Simulation summary

## strontium bromide (R-3m)
HSE06 results
calculated band gap: 5.47 eV

## BaPbAl4S8 (P422)
HSE06+BSE results
refractive index at 589 nm with excitons: 2.608

## Fe5Si (P-62m), in the Ni5Si lattice
vdW-DF-C09 results
magnetic moment: 0.73 μB per atom

## HgPb4S3Se2 (I4/mmm)
LDA results
volume: 25.6 Å³ per atom

## PrFeSiGe (Amm2), -3% uniaxial strain along [001]
MACE-MPA-0 (machine-learned potential) results
volume: 18.2 Å³ per atom

## Cu3ScAl2Se6 (C2)
r2SCAN0 results
calculated band gap: 3.42 eV

## 2H delafossite copper gallium oxide, -1% [0001] uniaxial strain
r2SCAN0 results
calculated band gap: 3.50 eV
lab value: unstrained CuGaO2 (Pna21): band gap = 1.47 eV (powder, diffuse reflectance absorption edge)

## Eu2Zn7Al (P-4m2), +2% [110] uniaxial strain
AM05+U results
calculated band gap: 0.00 eV